RbKFe2Se4 in C2, Pb substituting for Fe (site 2 of 2), 1 in 8 by r²SCAN+rVV10 -> calculated widest gap near the Fermi level 0.674 eV, calculated gap between filled and empty levels 0.674 eV
La5AuSn2 in Pbam, (010) surface, 12.8 Å film by DFT (PBEsol) -> work function 2.53 eV
Bi₂OS₂ in #129 by N12-SX -> calculated widest gap near the Fermi level 1.454 eV, calculated gap between filled and empty levels 1.454 eV [experiment: band gap = 0.99 eV (tetragonal layered, CeOBiS2 type, powder, diffuse reflectance)]
As₂PS₆ in #162 by rev-vdW-DF2 -> volume 20.3 Å³ per atom
Cs₃H₂F in #139 by HSE06 hybrid DFT -> lattice constant a 4.426 Å, lattice constant c 18.77 Å, density 3.791 g/cm³, mean distance to the nearest neighbour 3.083 Å, shortest distance between two atoms 3.055 Å
LuCo₂Ge₂ in #139 by HISS -> density of states within about 0.2 eV of the Fermi level 0.202 states/eV per atom
V₄C₂Si in #63, germanium incorporated on the silicon sublattice, on 1 of 6 sublattice sites by DFT (PBEsol) -> density of states within about 0.4 eV of the Fermi level 0.600 states/eV per atom
TiP₂O₆F₂ in #147 by HSE06+D3 -> lattice constant a 5.140 Å, lattice constant c 6.264 Å, density 2.825 g/cm³, mean distance to the nearest neighbour 1.548 Å, mean spacing of the layers 6.264 Å
stannite Cu₂HgSnSe₄ in #121, silver incorporated on the copper sublattice, on 1 of 8 sublattice sites by r2SCAN meta-GGA -> substitution energy 0.22 eV
Ti₄SnSiN₂ in #187, carbon incorporated on the nitrogen sublattice, on 1 of 8 sublattice sites by r²SCAN+SOC -> substitution energy 1.32 eV
stannite Cu₂ZnGeS₄, niobium incorporated on the zinc sublattice, on 1 of 5 sublattice sites by MACE-MPA-0 (machine-learned potential) -> substitution energy 0.69 eV
HfTa₄Si₃ in #140 by optB88-vdW (remark: doubtful: it includes the strain energy of another functional's geometry) -> energy of formation -0.45 eV per atom